Simulation summary

MACE-MPA-0 (machine-learned potential) gives NbAlN₂ in P3̄m1, No. 164 a volume per atom of 9.7 Å3/atom.

PBE+D2 predicts that ordered Al₀.₇₅In₀.₂₅N in P4̄3m, No. 215 has a volume per atom of 11.7 Å3/atom.

MACE-MPA-0 (machine-learned potential) gives CuPt-ordered Al₀.₅Ga₀.₅As in R3m, No. 160 a volume per atom of 23.5 Å3/atom.

DFT-PBE gives ordered Hf₀.₅Zr₀.₅SiS in P4mm, No. 99 a volume per atom of 17.0 Å3/atom.

PBE+D3(BJ) gives Mg2CdCl6 in P-31m a volume per atom of 23.2 Å3/atom.

DFT-PBE predicts that cubic K2SiF6 in Fm-3m has a volume per atom of 15.7 Å3/atom. When K2SiF6 (Fm-3m) is measured, the volume is 14.99 Å³/atom (diffraction).

DFT-PBEsol predicts that ordered Fe₃NiAs₀.₅P₁.₅ in Pm, No. 6 has a volume per atom of 10.9 Å3/atom.

PET-OMat-S+D3(BJ) (machine-learned potential) predicts that CdCl₂ in R3̄m, No. 166 has a volume per atom of 25.2 Å3/atom. When CdCl2 (R-3m) is measured, the volume is 24.94 Å³/atom (diffraction).

DFT-PBE predicts that MgCdZnO3 in P3m1 has a volume per atom of 11.1 Å3/atom.

PET-MAD-S 1.6 (machine-learned potential) predicts that Ge3Si in R3m has a volume per atom of 22.1 Å3/atom.

PET-MAD-S 1.6 (machine-learned potential) gives In₂AlP₂Sb in P3̄m1, No. 164 a volume per atom of 21.4 Å3/atom.

SevenNet-0 (machine-learned potential) gives Mg₂ZnCd₃O₆ in Cm, No. 8 a volume per atom of 14.5 Å3/atom.